Calculated properties

Q: What does r²SCAN+rVV10 give for IrTeI in P3m1, trigonal?
A: The cell volume per atom is 27.9 A^3/atom.

Q: What does DFT (r2SCAN) give for TaVOs intermetallic in I4mm, tetragonal?
A: The cell volume per atom is 15.0 A^3/atom.

Q: What does r²SCAN+rVV10 give for ScVO4 in P2/c?
A: The cell volume per atom is 10.1 A^3/atom.
As measured, ScVO4 (I41/amd) has a volume of 11.72 Å³/atom (diffraction).

Task: estimate the DFT (r2SCAN) result for scandium vanadium boride (ScVB4) in Pmmm, orthorhombic.
Answer: cell volume per atom 8.9 A^3/atom

Q: What does DFT (r2SCAN) give for PbFCl-type CaHCl in P4/nmm, tetragonal?
A: The cell volume per atom is 16.7 A^3/atom.
When it is measured, the volume is 16.96 Å³/atom (diffraction).

Q: What does r²SCAN+rVV10 give for AgGaCl5 in I-4?
A: The cell volume per atom is 23.6 A^3/atom.

Task: estimate the DFT (r2SCAN) result for lithium nitride (LiN) in P4/mbm, tetragonal.
Answer: cell volume per atom 9.3 A^3/atom

Q: What does DFT (r2SCAN) give for IrAsSe in P213, cubic?
A: The cell volume per atom is 17.8 A^3/atom.

Task: estimate the DFT (r2SCAN) result for RhPdH2 in R-3m.
Answer: cell volume per atom 8.4 A^3/atom

Q: What does r²SCAN+rVV10 give for platinum hydride (Pt2H) in Cm, monoclinic?
A: The cell volume per atom is 11.9 A^3/atom.

Q: What does DFT (r2SCAN) give for UTc3C in Pm-3m?
A: The cell volume per atom is 14.3 A^3/atom.

Q: What does DFT (r2SCAN) give for CaNiAsH2 in P-6m2, hexagonal?
A: The cell volume per atom is 12.4 A^3/atom.

Q: What does DFT (r2SCAN) give for HfCoGe in P-62m?
A: The cell volume per atom is 15.2 A^3/atom.

Q: What does DFT (r2SCAN) give for radium uranium vanadium nitride (RaUV2N6) in P4/mmm, tetragonal?
A: The cell volume per atom is 14.0 A^3/atom.

Task: estimate the r²SCAN+rVV10 result for sodium thorium arsenide (NaTh2As3) in Immm, orthorhombic.
Answer: cell volume per atom 27.6 A^3/atom

Task: estimate the hybrid DFT (HSE06) result for calcium tin oxide (Ca3SnO) in P63/mmc, hexagonal.
Answer: cell volume per atom 23.3 A^3/atom
Experimentally, Ca3SnO (Pm-3m) has a volume of 22.59 Å³/atom (diffraction).